First-principles data

According to DFT (PBE), anti-NiAs-type NbN has a theoretical density of 8.335 g/cm3, a unit-cell edge length a of 2.976 Å and a mean Nb-site bond distance (CN = 6) of 2.209 Å. Measurements on it find a = 2.968, c = 5.535 Å (δ', anti-NiAs type, nominal formula, NbNx). Measurements on NbN (NaCl type, Fm-3m) find a density of 8.4 g/cm³.
At the DFT (PBE) level, AuPdIn8 (C222) shows a theoretical density of 8.080 g/cm3, an average distance from each atom to its closest neighbor of 2.822 Å, a unit-cell edge length a of 6.471 Å, a b lattice parameter of 11.95 Å, a c of 6.493 Å and a mean Pd-site bond distance (CN = 8) of 2.815 Å.
At the DFT (PBEsol) level, Sb₄Ga₃AlN₈ (P3m1, No. 156) shows a theoretical density of 5.788 g/cm3, an average distance from each atom to its closest neighbor of 2.027 Å, a unit-cell edge length a of 3.211 Å, a c of 26.84 Å and a mean Sb-site bond distance (CN = 4) of 2.379 Å.
At the DFT (PBE) level, Sr₂ZrPbO₆ (Pmm2, No. 25) shows a theoretical density of 6.182 g/cm3, an average distance from each atom to its closest neighbor of 2.187 Å, a unit-cell edge length a of 4.199 Å, a b lattice parameter of 8.417 Å, a c of 4.329 Å and a mean Pb-site bond distance (CN = 5) of 2.139 Å.
According to DFT (PBEsol), CsRbZrBr₃I₃ (C2, No. 5) has a theoretical density of 4.452 g/cm3, an average distance from each atom to its closest neighbor of 2.920 Å, a unit-cell edge length a of 10.71 Å, a b lattice parameter of 11.48 Å, a c of 7.741 Å and a conventional unit-cell parameter β of 133.2 deg.
According to DFT (PBEsol), ZrSe₂ (Pbcn, No. 60) has a theoretical density of 5.574 g/cm3, an average distance from each atom to its closest neighbor of 2.623 Å, a unit-cell edge length a of 5.919 Å, a b lattice parameter of 7.661 Å, a c of 19.65 Å and a mean Se-site bond distance (CN = 3) of 2.663 Å. Experiment gives ZrSe2 (hexagonal, P-3m1) a density of 5.48 g/cm³.
According to DFT-LDA, Au₂PbSnO₄ (P3̄m1, No. 164) has a theoretical density of 10.11 g/cm3.
At the DFT (PBEsol) level, HfSiGe₂ (R3m, No. 160) shows a theoretical density of 5.999 g/cm3, an average distance from each atom to its closest neighbor of 2.461 Å, a unit-cell edge length a of 3.972 Å, a c of 21.39 Å and a mean Hf-site bond distance (CN = 4) of 2.622 Å.
According to PBE+D3(BJ), PtSe₂ (Pa3̄, No. 205) has a theoretical density of 10.03 g/cm3, an average distance from each atom to its closest neighbor of 2.541 Å, a unit-cell edge length a of 6.160 Å and a minimum pair distance r_min around Pt sites of 2.541 Å. As measured, PtSe2 (P-3m1) has a density of 9.53 g/cm³.
At the DFT (PBE) level, TiS (P6̄m2, No. 187) shows a theoretical density of 4.460 g/cm3, an average distance from each atom to its closest neighbor of 2.480 Å, a unit-cell edge length a of 3.267 Å, a c of 3.220 Å and a minimum pair distance r_min around Ti sites of 2.480 Å. Experiment gives it a = 3.287, c = 3.21 Å (powder). Experiment gives TiS (P63/mmc) a density of 4.57 g/cm³ (x-ray).
According to DFT (PBE), SnSiO₄ (C222₁, No. 20) has a theoretical density of 3.333 g/cm3, an average distance from each atom to its closest neighbor of 1.692 Å, a unit-cell edge length a of 7.442 Å, a b lattice parameter of 7.450 Å, a c of 7.577 Å and a mean Sn-site bond distance (CN = 4) of 1.955 Å.
According to DFT (PBE), CsCl-type SiRu (Pm3̄m, No. 221) has a theoretical density of 8.485 g/cm3, an average distance from each atom to its closest neighbor of 2.542 Å, a unit-cell edge length a of 2.935 Å and a mean Si-site bond distance (CN = 8) of 2.542 Å. In the lab, it shows a density of 8.5 g/cm³ (β, B2) and a = 2.9 Å (α, CsCl type).
According to rev-vdW-DF2, SnHg₃Se₃Te (P4mm, No. 99) has a theoretical density of 8.713 g/cm3, an average distance from each atom to its closest neighbor of 2.855 Å, a unit-cell edge length a of 4.163 Å, a c of 11.93 Å and a mean Hg-site bond distance (CN = 3) of 2.920 Å.
According to PBE+D3(BJ), TaPtS₄ (C2/m, No. 12) has a theoretical density of 7.322 g/cm3, an average distance from each atom to its closest neighbor of 2.426 Å, a unit-cell edge length a of 12.48 Å, a b lattice parameter of 3.488 Å, a c of 5.970 Å and a conventional unit-cell parameter β of 118.3 deg.
According to DFT (PBEsol), HfZrO₃Te (Pmm2, No. 25) has a theoretical density of 6.925 g/cm3, an average distance from each atom to its closest neighbor of 2.167 Å, a unit-cell edge length a of 3.231 Å, a b lattice parameter of 3.978 Å, a c of 8.308 Å and a mean Te-site bond distance (CN = 2) of 2.820 Å.
According to DFT (PBEsol), C₅Ge₂Si₅ (Pmm2, No. 25) has a theoretical density of 3.929 g/cm3, an average distance from each atom to its closest neighbor of 1.905 Å, a unit-cell edge length a of 3.016 Å, a b lattice parameter of 3.248 Å, a c of 14.91 Å and a mean C-site bond distance (CN = 4) of 1.887 Å.
According to DFT (r2SCAN), ScBiO₄ (I4̄, No. 82) has a theoretical density of 3.296 g/cm3, an average distance from each atom to its closest neighbor of 1.967 Å, a unit-cell edge length a of 6.048 Å, a c of 8.758 Å and a mean Bi-site bond distance (CN = 4) of 1.978 Å.
According to DFT (PBEsol), Hg₄CdSeTe₄ (R3m, No. 160) has a theoretical density of 7.456 g/cm3, an average distance from each atom to its closest neighbor of 2.771 Å, a unit-cell edge length a of 4.562 Å, a c of 55.75 Å and a mean Cd-site bond distance (CN = 4) of 2.806 Å.
According to DFT (PBEsol), SrBaOsO₄ (I4mm, No. 107) has a theoretical density of 8.022 g/cm3, an average distance from each atom to its closest neighbor of 2.150 Å, a unit-cell edge length a of 3.900 Å, a c of 13.04 Å and an average Ba-site bond length (first coordination sphere) of 2.521 Å.
At the DFT (PBEsol) level, orthorhombic SnF₂ shows a theoretical density of 4.965 g/cm3, an average distance from each atom to its closest neighbor of 2.131 Å, a unit-cell edge length a of 5.053 Å, a b lattice parameter of 5.076 Å, a c of 8.174 Å and a minimum pair distance r_min around Sn sites of 2.131 Å. As measured, it has a = 4.989, b = 5.139, c = 8.478 Å (powder, diffraction, on the paper's own axes). As measured, SnF2 (monoclinic, C2/c) has a density of 4.87 g/cm³ (single crystal).
According to DFT (PBEsol), CdNi₂O₄ (Fd3̄m, No. 227) (alternating spin-up and spin-down (001) planes) has a theoretical density of 6.487 g/cm3 and an average distance from each atom to its closest neighbor of 1.950 Å.
At the PBE+D3(BJ) level, InP (P4/nmm, No. 129) shows a theoretical density of 5.676 g/cm3, an average distance from each atom to its closest neighbor of 2.684 Å, a unit-cell edge length a of 4.521 Å, a c of 4.174 Å and a mean P-site bond distance (CN = 4) of 2.684 Å. When InP (zincblende, F-43m) is measured, the density is 4810 kg/m³ (298 K).
At the DFT (PBE) level, Li₂TaNbSe₆ (R3, No. 146) shows a theoretical density of 5.673 g/cm3, an average distance from each atom to its closest neighbor of 2.516 Å, a unit-cell edge length a of 6.631 Å, a c of 17.56 Å and a mean Se-site bond distance (CN = 4) of 2.648 Å.
According to DFT (r2SCAN), Sr3Zr2PbO9 (P4/mmm) has a theoretical density of 6.052 g/cm3, an average distance from each atom to its closest neighbor of 2.252 Å, a unit-cell edge length a of 4.181 Å, a c of 12.50 Å and a mean Pb-site bond distance (CN = 6) of 2.103 Å.